Computed values

We ran r2SCAN+rVV10 on substitutional Bi on the Sn site in Sn2ZrF8 in C2/m (1 out of 6) (remark: doubtful: differences from other cells or methods may come from unequal k-meshes, smearings or other settings) and found that its max. atomic spin moment ms is 0.211 μ_B.

We ran DFT (LDA) on CuFeI4 in C2 and found that its max. atomic spin moment ms is 3.353 μ_B.

When the orthorhombic perovskite NaCoF3(100) surface (5.6-Å-thick slab) is calculated with HSEsol (remark: not the ground state), the max. atomic spin moment ms is 2.661 μ_B.

When the CmCl3(10-10) surface in P63/m (6.4-Å-thick slab) is calculated with BEEF-vdW, the max. atomic spin moment ms is 6.690 μ_B.

We ran DFT (r2SCAN) on the MgFeF4(001) surface in C2/c (3.6-Å-thick slab) and found that its max. atomic spin moment ms is 3.523 μ_B.

We ran DFT (LDA) on a neutral Al-site vacancy (site 2 of 2) in ordered Sc0.625Al0.375N in P4mm (simulation box of 32 atoms) and found that its max. atomic spin moment ms is 0.135 μ_B.

We ran hybrid DFT (HSE06) on Ba2CuF6 in Cmce and found that its max. atomic spin moment ms is 0.806 μ_B.

We ran DFT (r2SCAN) on Ca3Co2O6 in R-3c and found that its max. atomic spin moment ms is 2.908 μ_B. In the lab, it shows an ordered moment of 5.25 μB (trigonal, single crystal, for Co, magnetometry).

When substitutional C on the O site (site 3 of 4) in TaVO5 in Pnma (1 out of 20) is calculated with BEEF-vdW (remark: doubtful: differences from other cells or methods may come from unequal k-meshes, smearings or other settings), the max. atomic spin moment ms is 0.671 μ_B.

When ordered Hf0.8Zr0.2Co in P4/mmm is calculated with DFT (r2SCAN), the max. atomic spin moment ms is 1.443 μ_B.

When BaRuV2O8 in P-3m1 is calculated with hybrid DFT (HSE06), the max. atomic spin moment ms is 1.493 μ_B.

When SrCaCu2F8 in I-4 is calculated with AK13, the max. atomic spin moment ms is 0.761 μ_B.

We ran DFT-PBEsol on the Tl2MnSnCl6(11-20) surface in R-3 (11.1-Å-thick slab) (remark: not the ground state) and found that its max. atomic spin moment ms is 4.337 μ_B.

We ran DFT (r2SCAN) on substitutional In on the Ti site in Rb2Cu2TiS4 in P42/mcm (1 out of 4) and found that its max. atomic spin moment ms is 0.109 μ_B.

We ran DFT-PBEsol on the PuCl3(0001) surface in P63/m (6.2-Å-thick slab) and found that its max. atomic spin moment ms is 4.858 μ_B.

When the Ag2Cr2SiS6(010) surface in C2/m (15.4-Å-thick slab) is calculated with DFT-PBEsol (remark: not the ground state), the max. atomic spin moment ms is 2.695 μ_B.